Calculated properties

According to r2SCAN+D3(BJ)-ATM, monoclinic C2H6Hg (space group P21/c) (+2.25% shear strain between [001] and [010]) has an electron effective mass m* of 0.79 m_e.

According to GAM, trigonal Ni7Pt2 (space group P-31m) has an electronic density of states near the Fermi level (within about 0.2 eV) of 1.782 states/eV per atom, a degree of spin polarisation around EF of -82.24 % and a maximum local spin moment of 0.788 μ_B.

At the mTASK level, rhombohedral LiBaCa3B3N6 (space group R-3m) (on the lattice of LiBaSr3B3N6) shows a calculated smallest direct gap of 4.848 eV.

According to GGA-PBEsol, hexagonal Hf3Rh2PdAl3 (space group P-62m) (-3% biaxial strain in the (0001) plane, other dimensions held) has an electronic density of states near the Fermi level (within about 0.2 eV) of 0.428 states/eV per atom and an avg. in-plane stress (+ = tension) of -12.48 GPa.

At the GGA-PBEsol level, monoclinic Ir2Sn2SeS (space group Pc) (+2.4% biaxial strain in the (010) plane, other dimensions held) shows an energy difference ΔE with respect to the unstrained lattice of 21.05 meV/atom and an avg. in-plane stress (+ = tension) of 6.862 GPa.

According to OFR2, L21 MnRu2Sb has an electronic density of states near the Fermi level (within about 0.2 eV) of 0.648 states/eV per atom, an avg. Fermi velocity vF of 2.865 10⁵ m/s, a degree of spin polarisation around EF of 93.78 % and a maximum local spin moment of 3.547 μ_B. When it is measured, the ordered moment is 4.4 μB (for Mn, neutron diffraction).

At the AM05 level, Hf4Ta4Ti7Mn (space group P-43m) (remark: doubtful: it includes the strain energy of another functional's geometry) shows an enthalpy of formation of 0.08 eV per atom.

At the optPBE-vdW level, rhombohedral Ge3Bi2Te6 (space group R3m) (at 6 GPa) shows an electronic density of states near the Fermi level (within about 0.4 eV) of 0.276 states/eV per atom.